Tl3Cl2I (P-6m2) by GGA-PBE => volume 37.8 Å³ per atom
Mg2Se3TeZn2 (R3m) by GGA-PBE => volume 27.7 Å³ per atom
intermetallic Ag2Y (Fd-3m) by GGA-PBE => volume 21.8 Å³ per atom
ordered Hf0.5Zr0.5O2 (P-4m2) by GGA-PBE => volume 11.4 Å³ per atom
strontium zirconium oxide (Sr3Zr2O7) (I4/mmm) by SevenNet-0 (machine-learned potential) => volume 15.5 Å³ per atom
indium yttrium aluminum nitride (In2YAlN4) (Fmm2) by LDA => volume 14.2 Å³ per atom
InGa4AlN6 (P3m1), -1% uniaxial strain along [0001] by GFN1-xTB (tight binding) => volume 13.4 Å³ per atom
intermetallic NbW3 (P4/mmm) by GGA-PBEsol => volume 16.1 Å³ per atom
intermetallic Al2Cu (P-3m1) by EAM (force field) (remark: doubtful: it relaxed to a cell whose proportions differ from the given one's by over 8%) => volume 13.8 Å³ per atom; vs experiment: Al2Cu (I4/mcm): volume 14.96 Å³/atom (diffraction)
lithium copper antimonide (Li2CuSb) (F-43m) by r²SCAN => volume 15.6 Å³ per atom
AgHO6P2 (R32) by MACE-MPA-0 (machine-learned potential) => volume 8.4 Å³ per atom
intermetallic NiSn (Pm-3m) by r²SCAN => volume 15.9 Å³ per atom; vs experiment: NiSn (P63/mmc): volume 18.18 Å³/atom (diffraction)
MgZnO2 (Cm) by SevenNet-0 (machine-learned potential) => volume 12.3 Å³ per atom
CInSnV (P3m1), at 1 GPa by MACE-MPA-0 (machine-learned potential) => volume 19.4 Å³ per atom
cubic TeZn, -0.5% biaxial strain in the (001) plane by PBE+D3 => volume 28.7 Å³ per atom; vs experiment: unstrained TeZn (F-43m): volume 28.08 Å³/atom (diffraction)
CN4Nb3Ti2 (Immm), -1.2% biaxial strain in the (010) plane by GGA-PBEsol => volume 9.9 Å³ per atom
MnCoSi (Pnma) by MACE-MPA-0 (machine-learned potential) => volume 12.0 Å³ per atom; vs experiment: volume 12.27 Å³/atom (diffraction)
Ca2H3O6P (P-62m), +2.4% uniaxial strain along [0001] by GGA-PBEsol => volume 10.4 Å³ per atom
AlO3Sb (R-3c) by MACE-MPA-0 (machine-learned potential) => volume 11.0 Å³ per atom
sodium bismuth titanium oxide (NaBiTi2O6) (P4/mmm) by GGA-PBEsol => volume 11.5 Å³ per atom
monoclinic O2Zr (P2_1/c) by PET-OMat-S (machine-learned potential) => volume 12.0 Å³ per atom; vs experiment: volume 11.72 Å³/atom (diffraction)
strontium calcium vanadium oxide (SrCa3V2O9) (P-3m1) by PBE+U => volume 14.1 Å³ per atom
intermetallic Ti2Cd (I4/mmm), at 1.5 GPa by GGA-PBEsol => volume 17.3 Å³ per atom; vs experiment: Ti2Cd (I4/mmm) at ambient pressure: volume 18.36 Å³/atom (diffraction)
intermetallic TaCoAl (Cmmm) by EAM (force field) (remark: doubtful: it relaxed to a cell whose proportions differ from the given one's by over 8%) => volume 14.8 Å³ per atom